Computed values

Formula; Space group; System; Theory; Remark; Result; measured
Mn₃Pt; Pm3̄m, no. 221; (311) surface plane, 4.3 Å thin film; GGA-PBEsol; doubtful; computed VBM–CBM gap 0.0 eV; bulk Mn3Pt (cubic L1_2, Pm-3m): band gap = 0 eV (metallic, no gap)
V₃Cr₅C₄O₄; Cm, no. 8; -; GGA-PBEsol; doubtful: the cells may be in different spin or electronic states, so their differences needn't come from the stated change; "average DOS within approximately ±0.4 eV of the Fermi level 0.731 states/eV per atom; spin polarization near the Fermi level -7.41 %; maximum local spin moment 1.762 μ_B; mixing energy relative to V₂CO and Cr₂CO in the P63/mmc structure -23.34 meV/atom"; -
Y3GeC; Cmcm; -; GGA-PBEsol; -; formation energy -0.6 eV per atom; -
Pd₆Sn₂P; P31m, no. 157; neutral vacant Pd site (10-fold site), 27-site supercell, all Δμ = 0 relative to the elemental phases; r²SCAN+D3(BJ)-ATM+SOC; doubtful: it includes the strain energy of another functional's geometry; formation energy E_f 1.3 eV; -